Calculated properties

* half-Heusler SnPtHf: DFT (PBE) lattice constant a 6.383 Å [experiment: a = 6.31 Å (diffraction)]
* TiOCl [Pmmn, orthorhombic]: r2SCAN+D3 isotropic shear modulus 27.8 GPa, isotropic Young's modulus 68.2 GPa, isotropic Poisson's ratio 0.226, elastic constant C11 85.6 GPa, elastic constant C12 28.7 GPa, elastic constant C13 19.2 GPa